Computed values

Formula	Symmetry	System	Method	Remark	Result	expt.
K2CdF6	Fm-3m	-	LDA	-	ΔH_f -2.20 eV atom⁻¹	-
orthorhombic LaYCuGe	No. 38	-	HSE06	-	volume 24.9 Å3/atom	-
hexagonal Zr6FeIn2	No. 189	-	SevenNet-l3i5 (machine-learned potential)	-	bulk modulus B 105 GPa	-
tetragonal TiAu2Cu	No. 99	-	SevenNet-l3i5 (machine-learned potential)	-	bulk modulus B 131 GPa	-
tetragonal MoPt4	No. 87	-	LAK	-	near-Fermi-level density of states (DOS, window half-width ≈ 0.4 eV) 0.888 states/eV per atom	-
orthorhombic titanium(IV) phosphide	No. 62	-	r2SCAN	-	min. optical phonon freq. at Γ (imag. as negative) 61.10 cm⁻¹	-
cubic Hf3ZrN	No. 221	-	PBEsol	-	min. optical phonon freq. at Γ (imag. as negative) 118.3 cm⁻¹; total EPC strength λ 0.444; average distance an electron travels between collisions at 300 K 4.593 nm	-
monoclinic BaPAs	No. 11	-	LDA	doubtful: it includes the strain energy of another functional's geometry	ΔH_f -0.78 eV atom⁻¹	-
Nb3TiC2Sn2	P3m1	-	HSE06	-	near-Fermi-level density of states (DOS, window half-width ≈ 0.2 eV) 0.352 states/eV per atom	-
Ti2Ni2InBi	I-42d	-	r²SCAN+rVV10	-	directionally averaged hole effective mass (harmonic mean) 0.845 m₀	-
rhombohedral InGa2B2As5	No. 160	under 6 GPa	PBEsol	-	min. optical phonon freq. at Γ (imag. as negative) 23.65 cm⁻¹	-
rock-salt NaBr	Fm-3m	+1.12% shear strain between [110] and [001]	r2SCAN	without LO-TO splitting	ω_max(Γ) 140 cm⁻¹	NaBr (Fm-3m): highest zone-centre phonon = 135 cm⁻¹ (film, far-infrared transmission)